Computed values

At the BEEF-vdW level, ordered ZrNBr₀.₂₅Cl₀.₂₅I₀.₅ in Fmm2 shows a calculated electronic band gap of 1.41 eV.

At the DFT-r2SCAN level, Ti₄NbVSi₄ in P4/m shows a calculated electronic band gap of 0.00 eV.

According to DFT-HSE06, Ba2LaAcO4I2 in Amm2 has a calculated electronic band gap of 4.59 eV.

According to SG4, the (110) surface of AuGa in Pnma (7.8 Å film) has a calculated electronic band gap of 0.00 eV. Experiment gives bulk AuGa (Pnma) a band gap of 0 eV (a metal, no gap).

According to DFT-r2SCAN, the (112̄0) face of Ru₂Ni₃Cu₂ in R3̄m (thickness t = 5.2 Å) has a calculated electronic band gap of 0.00 eV.

According to DFT (LDA), the (10-10) surface of FeCo5 in P-62m (3.7 Å film) has a calculated electronic band gap of 0.00 eV.

According to rVV10, a sheet of NbTe5 in Cmcm (2 layers) has a calculated electronic band gap of 0.00 eV.

At the DFT-r2SCAN level, InGa2Al2N5 in I4mm shows a calculated electronic band gap of 0.82 eV.